DFT results

PdIn (P6_3/mmc)
functional: r2SCAN+rVV10
formation energy per atom: -0.49 eV/atom
experimental value: PdIn (Pm-3m): formation enthalpy = -122.8 kJ/mol (powder, 320 K, liquid-tin solution calorimetry)

BeCd3Te4 (P3m1)
functional: DFT (PBEsol)
volume per atom: 31.1 Å³/atom

rutile germanium dioxide
functional: SCAN+rVV10
volume per atom: 9.3 Å³/atom
experimental value: volume = 9.20 Å³/atom (diffraction)

Ag3NbMg2 (P4/mmm)
functional: r2SCAN+SOC
formation energy per atom: 0.01 eV/atom

ordered Cs2AgP0.5As0.5 (Amm2)
functional: DSH
calculated band-gap energy: 2.11 eV

BaSnZr2O6 (Imm2)
functional: DFT (PBEsol)
CBM effective mass: 0.62 m_0

Ti3Co2Cu (P4/mmm), +3% biaxial strain in the (001) plane, other dimensions held
functional: EAM (force field)
minimum optical phonon frequency ω_min at the Γ point (imaginary modes negative): 115.7 1/cm

MnTiTe4 (P-3m1), +1.5% [11-20]/[0001] shear strain
functional: HSE03
highest spin magnetic moment among all atomic sites: 3.954 μB

Bi2S3 (bismuth sulfide) (R-3c)
functional: DFT (PBEsol)
minimum optical phonon frequency ω_min at the Γ point (imaginary modes negative): 45.06 1/cm
average high-frequency dielectric constant: 13.73
static refractive index n(0) averaged over directions: 3.705
experimental value: Bi2S3 (orthorhombic, Pnma): electronic permittivity = 10.9

In2Al3As2Sb3 (R3m), -1.5% biaxial strain in the (0001) plane
functional: HSE06 hybrid DFT
calculated min. direct gap: 1.012 eV
strain-induced change in total energy: 5.227 meV/atom
average in-plane stress (tensile positive): -1.966 GPa

In2Sc3ErN6 (P3m1)
functional: r2SCAN meta-GGA
net magnetic moment μ: 0.25 Bohr magnetons per atom

Au3Pt (C2/m)
functional: DFT-LDA
volume per atom: 16.2 Å³/atom

cubic BAs (F-43m)
functional: HSE06 hybrid DFT
calculated band-gap energy: 1.86 eV
experimental value: band gap = 1.82 eV (zincblende)

Nb4Ta2AsP5 (Cm)
functional: r2SCAN meta-GGA
formation energy per atom: -1.03 eV/atom

GaLa2Se (R-3m)
functional: r2SCAN meta-GGA
density of electronic states g(E) within roughly 0.2 eV on either side of the Fermi level: 0.493 states/eV per atom
directionally averaged bare plasma frequency: 2.919 eV
ab-plane unscreened plasma frequency: 3.229 eV
intraband plasma energy for polarisation parallel to the c axis: 2.169 eV
mean ρ0 × λ over crystal directions: 26.02 10⁻¹⁶ Ω m²
basal-plane ρλ: 21.30 10⁻¹⁶ Ω m²

AlB2AsPSb (Cm)
functional: PET-OMat-S (machine-learned potential)
polycrystalline longitudinal sound velocity: 6.406 km s⁻¹
isotropic aggregate VS: 3.805 km s⁻¹
Debye temperature (elastic): 480.4 K

Ti2Ir (I4/mcm)
functional: AM05
formation energy per atom: -0.53 eV/atom

ordered Zr2PSe1.5S0.5 (Pm)
functional: DFT-LDA
remark: doubtful: it includes the strain energy of another functional's geometry
formation energy per atom: -1.45 eV/atom

KLaPbSeTe2 (Cmcm)
functional: DFT (PBEsol)
remark: without LO-TO splitting
top zone-centre optical mode: 142 1/cm

TiMoReS6 (Cm)
functional: r2SCAN+D3(BJ)
length of lattice vector a: 15.27 Å
b lattice parameter: 3.188 Å
c-axis length: 7.088 Å
ρ_calc: 5.384 g cm⁻³
avg. NN distance rNN: 2.385 Å
conventional-cell β: 111.0 °

SrIrCuZn (R3m)
functional: DFT (PBEsol)
incompressibility: 72 GPa

Ni2CuAl3 (Imma)
functional: r2SCAN meta-GGA
density of electronic states g(E) within roughly 0.4 eV on either side of the Fermi level: 0.374 states/eV per atom
GH: 74.98 GPa
isotropic Young's modulus in the Voigt–Reuss–Hill (VRH) scheme: 190.0 GPa
max. Γ phonon freq. (computed cell): 389.2 1/cm
E_mix (ref. AlCu and AlNi, both P6/mmm): -9.198 meV/atom
Poisson's ratio (Hill): 0.267

ordered Si0.5Ge0.5O2 (P1), -0.5% equibiaxial strain in (100)
functional: r2SCAN meta-GGA
static dielectric constant κ: 5.2

Ir3Pd3GeSi2 (P-6)
functional: DFT (PBEsol)
second-order elastic constant C33: 261.3 GPa
second-order elastic constant C44: 86.83 GPa
Poisson's ratio (Hill): 0.376
polycrystalline longitudinal sound velocity: 4.869 km s⁻¹
isotropic aggregate VS: 2.173 km s⁻¹
Debye temperature (elastic): 301.4 K